formula, symmetry, case, method, remark, result, experiment
Hf4CP4, I4/mmm, "-3.6% biaxial strain in the (001) plane, other dimensions held", PET-OMat-S (machine-learned potential), -, "energy relative to the unstrained cell 50.14 meV/atom; mean in-plane stress, positive in tension -10.20 GPa", -
tetragonal CrN, #139, -, r²SCAN, -, density of states within about 0.4 eV of the Fermi level 0.121 states/eV per atom; shear modulus (Hill average) 192.7 GPa; Young's modulus (Hill average) 467.1 GPa; largest spin moment on one atom 2.307 μB; Poisson's ratio (Hill average) 0.212; longitudinal speed of sound in a polycrystal 9.278 km/s, "CrN (Fm-3m): Young's modulus 400 GPa (298 K), Poisson's ratio 0.22 (film); CrN (phase not stated): ordered moment 2.36 μB (for Cr, 4.2 K, low-temperature distorted phase, neutron diffraction)"
orthorhombic CrNbO4, #65, -, GGA-PBEsol, -, density of states within about 0.2 eV of the Fermi level 0.173 states/eV per atom; spin polarisation near the Fermi level 92.98 %; largest spin moment on one atom 2.914 μB, -
orthorhombic Cd2InO, #63, -, MACE-MPA-0 (machine-learned potential), -, formation energy -0.47 eV/atom, -
tetragonal BaNbO6ScSr, #129, -2.4% [110] uniaxial strain, GGA-PBE, -, volume 13.9 Å³/atom, -
orthorhombic Ge2O6Sn, #21, -, r²SCAN, -, volume 18.4 Å³/atom, -
hexagonal NbP, #194, -, GGA-PBE, -, density of states within about 0.2 eV of the Fermi level 0.416 states/eV per atom; mean Fermi velocity 3.620 10⁵ m/s, -
trigonal Al2C2Mo3Ti, #156, -1% [0001] uniaxial strain, LDA, "doubtful: the k-mesh, or the interpolation on it, may be too coarse", density of states within about 0.2 eV of the Fermi level 0.361 states/eV per atom, -